Formula & Space group & System & Method & Mean atomic volume [Å^3/atom] & expt. \\
\hline
BaMgAg & P$\bar{6}$m2, #187 & - & hybrid DFT (HSE06) & 34.0 & - \\
Si$_{3}$GeSn$_{2}$ & I$\bar{4}$m2, #119 & biaxial ε$_{∥}$ = +3%, (001) plane & DFT (LDA) & 25.6 & - \\
Sr2GeSe4 & Ama2 & - & DFT (r2SCAN) & 29.4 & volume = 28.70 Å³/atom (diffraction) \\
hcp lead & - & hcp (A3) input geometry & MEAM (force field) & 30.3 & volume = 29.31 Å³/atom (diffraction) \\
LiCuInAlTeS3 & P1 & - & DFT (r2SCAN) & 22.5 & - \\
Mg$_{2}$Zn$_{4}$S$_{3}$Se$_{3}$ & P2/m, #10 & - & DFT (PBEsol) & 17.8 & - \\
cesium triiodide & R$\bar{3}$m, #166 & - & r²SCAN0 & 48.1 & CsI3 (Pnma): volume = 47.45 Å³/atom (diffraction) \\
LiRhF$_{4}$ & Cmmm, #65 & - & DFT (LDA) & 10.5 & - \\
LaY$_{2}$NO$_{2}$ & P$\bar{3}$m1, #164 & - & MACE-MPA-0 (machine-learned potential) & 15.1 & - \\
SrHfF$_{6}$ & R$\bar{3}$m, #166 & - & DFT (PBEsol) & 14.0 & SrHfF6 (P21/c): volume = 15.94 Å³/atom (293 K, diffraction) \\
aluminum arsenide & - & - & GFN1-xTB (tight binding) & 21.7 & volume = 22.67 Å³/atom (diffraction) \\
CaCo$_{2}$Ge$_{2}$ & Fmmm, #69 & - & MACE-MPA-0 (machine-learned potential) & 16.3 & - \\